With HSE06+D3(BJ), we obtain for ZrP2O6F2 in P-3m1 (remark: without LO-TO splitting) an ω_max(Γ) of 1178 1/cm.

Calculations on Ti2InC in P63/mmc with DFT-PBEsol yield an electronic DOS in a window of about ±0.2 eV centered on the Fermi energy of 0.307 states/eV per atom.

Measurements on Ga2O3 (C2/m) find a volume of 10.44 Å³/atom (273 K, diffraction). With vdW-DF3-opt1, we obtain for β-Ga2O3 in C2/m, No. 12 a cell volume per atom of 10.6 A^3/atom.

With DFT-HSE06, we obtain for SrNiGeZn2 in Cmcm, No. 63 a calculated band gap Eg of 0.00 eV.

With OFR2, we obtain for Ti4ZnCoN2 in Amm2, No. 38 (remark: doubtful: it includes the strain energy of another functional's geometry) an E_mix (ref. Ti2ZnN and Ti2CoN, both Cmcm) of -6.039 meV atom⁻¹.

With DFT-PBEsol, we obtain for InGaZnO4 in R3m, No. 160 (+1% (0001) biaxial strain) (remark: without LO-TO splitting) an ω_max(Γ) of 625 1/cm.

With DFT-PBEsol, we obtain for InPS2Se2 in P1, No. 1 a static dielectric constant ε0 of 10.7.

Calculations on Li2V2SeS5 in P1, No. 1 with DFT-PBEsol (remark: doubtful: it relaxed to a cell whose proportions differ from the given one's by over 8%) yield a direction-averaged optical dielectric constant of 7.826 and a n_avg (long-wavelength limit, mean over directions) of 2.797.

With DFT-HSE06, we obtain for CaAg2SeTe in P3m1, No. 156 a calculated direct gap Eg,dir of 1.230 eV.

Experimentally, Na3AuS2 (R-3c) has a volume of 23.31 Å³/atom (diffraction). With WC, we obtain for Na3AuS2 in R-3c, No. 167 a cell volume per atom of 23.4 A^3/atom.

When unstrained Li2O (Fm-3m) is measured, the volume is 8.18 Å³/atom (diffraction). With BEEF-vdW, we obtain for alpha-Li2O (ε_[001] = +4.5%, uniaxial) a cell volume per atom of 8.6 A^3/atom.

Calculations on Sc4Au6CuPd in I4mm, No. 107 with DFT-HSE06 yield an electronic DOS in a window of about ±0.4 eV centered on the Fermi energy of 0.316 states/eV per atom.

With optB88-vdW, we obtain for Cd2ZnSeTe2 in Imm2 a cell volume per atom of 31.4 A^3/atom.

With DFT-r2SCAN, we obtain for Al2SeS in Pmn2_1, No. 31 a lowest optical-branch frequency at the BZ center (negative for an imaginary mode) of 65.30 1/cm, a mean κ_lat (T = 300 K) of 9.638 W/m·K and a directionally averaged lattice thermal conductivity at 300 K without isotope scattering of 9.898 W/m·K.

Calculations on LaIn2BiTe4 in P2/m, No. 10 (under biaxial strain of +3.6% in the (001) plane, other dimensions fixed) with SCAN yield a calculated band gap Eg of 0.00 eV.

With PET-OMat-S (machine-learned potential), we obtain for CoAsS in Pmn2_1, No. 31 (remark: without LO-TO splitting) an ω_max(Γ) of 360 1/cm.

Calculations on AsSBr in P-1, No. 2 (pressurized to 2 GPa) with rVV10 (remark: without LO-TO splitting) yield an ω_max(Γ) of 314 1/cm.

With DFT-PBEsol, we obtain for CaAg2GeS4 in I222, No. 23 (ε_[100] = -0.75%, uniaxial) (remark: without LO-TO splitting) an ω_max(Γ) of 383 1/cm.

Calculations on Si3CSn2 in Imm2, No. 44 (+0.75% (100) biaxial strain) with PET-OMAD-S (machine-learned potential) yield a lowest optical-branch frequency at the BZ center (negative for an imaginary mode) of 54.83 1/cm.

Calculations on AlB3N3As in Pm with DFT-PBEsol yield a cell volume per atom of 10.0 A^3/atom.

With RPA@r2SCAN, we obtain for Sc2InAlN4 in Cmmm, No. 65 an E_f of -1.27 eV/atom.

With HISS, we obtain for Sc2TiZn in P4/mmm an electronic DOS in a window of about ±0.2 eV centered on the Fermi energy of 0.513 states/eV per atom and an average band velocity magnitude at EF of 3.645 10⁵ m/s.

With DD-RSH-CAM+SOC, we obtain for Sr2Ag2AsPO8 in Amm2, No. 38 a calculated band gap Eg of 5.44 eV.

Calculations on KPO3 in R3m, No. 160 with DFT-PBEsol yield a single-crystal elastic constant C13 of 4.03 GPa, a single-crystal elastic constant C33 of 16.90 GPa, a single-crystal elastic constant C44 of 3.84 GPa, a Poisson's ratio νH in the Hill approximation of 0.329, a longitudinal sound velocity vl (polycrystalline) of 2.933 km s⁻¹ and a S-wave velocity of the polycrystalline material of 1.482 km s⁻¹.

Experimentally, ScCuS2 (P3m1) has a volume of 18.40 Å³/atom (diffraction). With DFT-PBEsol, we obtain for ScCuS2 in P3m1, No. 156 a cell volume per atom of 17.5 A^3/atom.

Calculations on NdGeBi in Cmcm with PBEsol+U+D3(BJ) yield a cell volume per atom of 25.0 A^3/atom.

Calculations on CaMoN2 in P63/mmc with DFT-r2SCAN yield an E_f of -1.08 eV/atom.

Calculations on K2H2Te in C2/c with DFT-r2SCAN yield a calculated band gap Eg of 3.80 eV.

Calculations on Sn3Te5Se in R3 with rev-vdW-DF2 yield an electronic DOS in a window of about ±0.2 eV centered on the Fermi energy of 0.579 states/eV per atom.

With DFT (LDA), we obtain for BaSrLa2Se6 in Cm, No. 8 a calculated direct gap Eg,dir of 2.235 eV.

With DFT-PBEsol, we obtain for Ca4N2Se in Cmcm, No. 63 a conduction-band effective mass of 0.34 m_0.

Calculations on Mg4Zn2In in R-3m, No. 166 (in the Mg4Au2In lattice) with BEEF-vdW yield an electronic DOS in a window of about ±0.2 eV centered on the Fermi energy of 0.395 states/eV per atom.